Simulation summary

According to PET-MAD-S 1.6 (machine-learned potential), Cd$_3$Zn$_2$S$_2$Te$_3$ (Imm2, No. 44) has a volume of 28.2 Å³ per atom.

At the GGA-PBEsol level, BeO (P4$_2$/mnm, No. 136) shows a volume of 7.1 Å³ per atom. Experiment gives it a volume of 6.97 Å³/atom (diffraction).

According to GGA-PBEsol, Zr$_2$MnIr$_2$NiAl$_2$ (Fmm2, No. 42) has a volume of 14.7 Å³ per atom.

According to rev-vdW-DF2, ReSSe (P6$_3$mc, No. 186) has a volume of 18.5 Å³ per atom.

According to r²SCAN, Hf$_3$Pt$_2$NiSi$_3$ (P3m1, No. 156) has a volume of 17.7 Å³ per atom.

According to PET-MAD-S 1.6 (machine-learned potential), NaSrSb (P63/mmc) (+0.5% uniaxial strain along [1-100]) has a volume of 31.7 Å³ per atom.

At the r²SCAN level, Gd$_4$SnPTe$_2$ (P2/m, No. 10) (P2/m order with 46% unlike pairs) shows a volume of 28.9 Å³ per atom.

According to SevenNet-l3i5 (machine-learned potential), Rh$_3$Ag$_2$ (R-3m, No. 166) has a volume of 15.7 Å³ per atom.

According to DFT-LDA, Nb3ZnIn2 (P4/mmm) has a volume of 17.2 Å³ per atom.

According to r²SCAN, HgZnSTe (R3m) has a volume of 27.2 Å³ per atom.

According to PET-OMat-S (machine-learned potential), Mn$_2$CoPtNi$_2$ (P4mm, No. 99) has a volume of 12.5 Å³ per atom.

According to SOGGA, Heusler FeCo2Ge (Fm-3m) (-1% biaxial strain in the (110) plane) has a volume of 11.0 Å³ per atom.

According to r²SCAN, KScTe$_4$ (P4/nbm, No. 125) has a volume of 32.5 Å³ per atom.

At the r²SCAN level, ScNiGa (P-62m, No. 189) shows a volume of 15.4 Å³ per atom.

At the r2SCAN+D3(BJ) level, C$_2$H$_7$ClN$_4$O$_5$ (P2$_1$/c, No. 14) (at 6 GPa) shows a volume of 7.8 Å³ per atom.

According to r²SCAN, Hf2TaWNi2Si6 (Cm) has a volume of 14.9 Å³ per atom.